First-principles data

AgTeF6 (Fm-3m) | r²SCAN | volume 19.9 Å³/atom
Cl5CsK4 (I4/mmm) | r2SCAN+rVV10 | magnetization M 0.00 μB per atom
Gd2NiCu3 (Pmc21) | GGA-PBE | magnetization M 2.42 μB per atom
CCaN2 (R-3m) | r²SCAN | mass per unit volume 2.30 g/cm3 | formation energy ΔE_cp relative to the most competing phases -453 meV/atom | cohesive energy per atom 5.84 eV atom⁻¹; vs experimental value: density 2.29 g/cm³ (trigonal, 293 K)
C2MoZr (P63/mmc) | r²SCAN | computed electronic band gap 0.00 eV
B2BaO4 (P212121) | r²SCAN | heat of formation -2.83 eV atom⁻¹
BiClO2Zn (P4mm) | HSE | computed min. direct gap 4.15 eV
CrMnO6Ti2 (P1) | r2SCAN+U | computed electronic band gap 0.61 eV
MnO2 (P2/m) | r2SCAN+U | volume 9.9 Å³/atom; vs experimental value: MnO2 (P42/mnm): volume 9.25 Å³/atom (diffraction)
As3IS5Se (P-1) | r2SCAN+D4 | volume 29.6 Å³/atom
CrVO4-type TiPO4 (Cmcm) | r2SCAN+U | computed electronic band gap 2.10 eV
AlC2LiO6 (C2/c) | r2SCAN+rVV10 | mass per unit volume 2.85 g/cm3 | formation energy ΔE_cp relative to the most competing phases 42 meV/atom | cohesive energy per atom 5.89 eV atom⁻¹
H2MnO4Sc (Fdd2) | the learned potential PET-OMATPES, at its own relaxed structure and not DFT's | MLIP-relaxed volume 8.89 Å³/atom | E_f (MLIP energies, MLIP-relaxed geometries) -2.225 eV atom⁻¹ | ΔE_MLIP vs. competing phases (all phases MLIP-relaxed) 32 meV/atom
WSCl4 (P-1) | GGA-PBE | heat of formation -0.86 eV atom⁻¹
Cr2I6Mn (Pnnm) | r2SCAN+U+rVV10 | volume 33.8 Å³/atom
BCo4Pr (P6/mmm) | GGA-PBE | mass per unit volume 8.29 g/cm3 | formation energy ΔE_cp relative to the most competing phases 35 meV/atom | DOS at the Fermi level 1.18 per eV per atom